Calculated properties

Task: estimate the PET-MAD-S 1.6 (machine-learned potential) result for the (110) surface of AuAgSb [F-43m] (9.1 Å film).
Answer: surface energy γ 0.5 J/m^2

Q: What does SG4 give for the point defect Zn$_\text{Pd}$ in YPdAl$_{5}$ [P4/mmm] (1 out of 4)?
A: The substitution energy E$_{sub}$ is 2.6 eV.

Q: What does WC give for the Cr$_{2}$Al(10-10) surface [P-3m1] (thickness t = 14.1 Å)?
A: The work function Φ is 3.7 eV.

Task: estimate the HSEsol result for the Ba$_{2}$Sr$_{6}$Ca(110) surface [C2/m] (thickness t = 10.8 Å) (remark: doubtful: it includes the strain energy of another functional's geometry).
Answer: surface energy γ 0.4 J/m^2

Task: estimate the DFT (PBEsol) result for MgYCu [P-62m].
Answer: density of states within about 0.4 eV of the Fermi energy 0.847 states/eV per atom, Hill shear modulus 23.30 GPa, VRH-averaged elastic modulus E 62.44 GPa, elastic tensor component C$_{11}$ 90.54 GPa, elastic tensor component C$_{12}$ 45.57 GPa and elastic tensor component C$_{13}$ 58.76 GPa

Task: estimate the DFT (PBEsol) result for a (100) thin film of LaIrSn$_{3}$ (thickness ≈ 10 Å, indices referred to the ordered cell, Al substituted for the outermost Sn).
Answer: calculated band gap E$_{g}$ 0.0 eV

Q: What does GAM give for the point defect Hg$_\text{In}$ in AuIn [P6$_{3}$/mmc] (1 out of 16) (remark: doubtful: it includes the strain energy of another functional's geometry)?
A: The substitution energy E$_{sub}$ is 0.7 eV.

Task: estimate the DFT (LDA) result for the PtAl$_{4}$Ge(101) surface [P4/mmm] (thickness t = 10.3 Å) (remark: doubtful: it includes the strain energy of another functional's geometry).
Answer: surface energy γ 1.0 J/m^2

Task: estimate the vdW-DF3-opt2 result for the SrPbSe$_{2}$(110) surface [P4/mmm] (thickness t = 9.2 Å).
Answer: calculated band gap E$_{g}$ 1.0 eV

Task: estimate the DFT (r2SCAN) result for the point defect v$_\text{Sb}^{0}$ (site 1 of 2) in Al$_{6}$PAs$_{3}$Sb$_{2}$ [Pm] (24-site supercell).
Answer: avg. 1NN radial relaxation around the defect (+ outward, − inward) -0.219 angstrom and displacement d$_{max}$ of the most displaced host atom 0.333 angstrom

When undoped YNbO4 (monoclinic fergusonite, C2/c) is measured, the band gap is 4.55 eV (powder, UV-vis diffuse reflectance).
Q: What does WC give for the point defect Si$_\text{O}$ (4-fold site) in M-YNbO$_{4}$ (1 out of 16)?
A: The calculated largest gap near E$_{F}$ is 1.972 eV and the calculated electronic gap between occupied and empty levels is 0.595 eV.

Q: What does WC give for the SrVCoP$_{2}$(100) surface [I-4m2] (thickness t = 7.6 Å)?
A: The density of states within about 0.2 eV of the Fermi energy is 0.654 states/eV per atom, the spin polarization near E$_{F}$ is 32.78 % and the largest single-site spin moment (m$_{max}$) is 1.658 Bohr magnetons.